Computed values

* Mo₂SSe₂Te [P3m1], (0001) in-plane biaxial strain of +1%: rev-vdW-DF2 volume 21 Å^3/atom
* hexagonal-diamond Ge [P63/mmc], -2% biaxial strain in the (0001) plane: Tersoff (force field) volume 22 Å^3/atom [measured: unstrained Ge (Fd-3m): volume = 22.63 Å³/atom (diffraction)]
* Nb8As3P5 [Cm], +3% biaxial strain in the (001) plane: PET-OMat-S (machine-learned potential) volume 17 Å^3/atom
* MnFe₆Co intermetallic [P4/mmm]: PET-OMat-S (machine-learned potential) volume 11 Å^3/atom